Within GW (G0W0 from r2SCAN), ZrSSe (Pnma) is found to have a calculated band gap of 1.44 eV. In the lab, ZrSSe (P-3m1) shows a band gap of 1.46 eV (single crystal, n-type, approximate).

Cd4Zn2SeS3Te2 (C2) (biaxially strained by -4.5% in the (001) plane) was studied in r2SCAN (remark: without LO-TO splitting), where its highest zone-center phonon equals 300 cm-1.

HfCu3SeS3 (R3m) was studied in PBEsol, where its longitudinal speed of sound in a polycrystal equals 3.365 km/s, its transverse speed of sound in a polycrystal equals 1.845 km/s and its elastic Debye temperature equals 223.1 K.

Li5InO4 (P2/m) was studied in SevenNet-l3i5 (machine-learned potential), where its bulk modulus equals 93 GPa.

WHfSe3Te (P3m1) (using the WTiSe3Te cell parameters) was studied in r2SCAN+rVV10, where its lowest optical phonon at the zone centre (negative if imaginary) equals 14.09 cm⁻¹.

Within PBEsol, YPO2S (P3m1) is found to have a volume of 14.9 Å³/atom.

Within HSE03+SOC, AgAu (P4/nmm) (using the AgIn cell parameters) is found to have a density of states within about 0.2 eV of the Fermi level of 0.285 states/eV per atom.

Mn2BiS (R-3m) was studied in HSE06, where its volume equals 21.5 Å³/atom.

Within PET-OMat-S (machine-learned potential), HfPtCu4 (F-43m) is found to have a bulk modulus of 162 GPa.

Y2Cu2Te3S (Cm) was studied in HSE06 (remark: doubtful), where its electron effective mass equals 0.55 m_e.

Within PBEsol, Lu2CrO6 (I-42m) (strained +4.5% in shear between [110] and [001]) is found to have a static dielectric constant of 13.1.

InAl2P3 (I-4m2) (at 8 GPa) was studied in r2SCAN (remark: without LO-TO splitting), where its highest zone-center phonon equals 478 cm-1.

Within r2SCAN, GdInAl3 (I4mm) (remark: not the ground state) is found to have a density of states within about 0.2 eV of the Fermi level of 0.501 states/eV per atom, a spin polarisation near the Fermi level of -10.18 % and a largest spin moment on one atom of 7.225 μB.

Within HSE03, beta1-Ni3Si is found to have a volume of 10.4 Å³/atom.

α′-Ag3In (Pm-3m) was studied in LDA (remark: without LO-TO splitting), where its highest zone-center phonon equals 165 cm-1.

B2 CoSi (uniaxial strain ε = +0.5% along [001]) was studied in PET-OMat-S (machine-learned potential) (remark: without LO-TO splitting), where its highest zone-center phonon equals 266 cm-1. Experiment gives unstrained CoSi (B20 cubic, P213) a highest zone-centre phonon of 423.4 cm⁻¹ (single crystal, 40 K, inelastic neutron scattering).

Within SevenNet-0 (machine-learned potential), Ag2In2SeSTe2 (P1) (remark: without LO-TO splitting) is found to have a highest zone-center phonon of 251 cm-1.

WSe2O (P4/mmm) was studied in LDA, where its volume equals 22.5 Å³/atom.

Within r2SCAN, beta-PdCu is found to have a lattice constant a of 2.980 Å, a density of 10.67 g/cm³ and a mean distance to the nearest neighbour of 2.580 Å. Measurements on it find a = 2.99 Å (CsCl type).

Within BEEF-vdW, Pb3Si5 (Pmm2) is found to have a formation energy of 0.37 eV/atom.

Within PBEsol, Ga2Sb (P63/mmc) (remark: without LO-TO splitting) is found to have a highest zone-center phonon of 142 cm-1.

Within M11-L, ZrMoS4 (Pm) is found to have a density of states within about 0.4 eV of the Fermi level of 0.535 states/eV per atom.

Within r2SCAN, Mg2HgO3 (P42/mmc) is found to have a volume of 16.9 Å³/atom.

ZrTi4NbN6 (P3m1) was studied in PET-OMAD-S (machine-learned potential), where its elastic constant C44 equals 188.6 GPa, its Poisson's ratio (Hill average) equals 0.264, its longitudinal speed of sound in a polycrystal equals 8.437 km/s, its transverse speed of sound in a polycrystal equals 4.779 km/s and its elastic Debye temperature equals 736.9 K.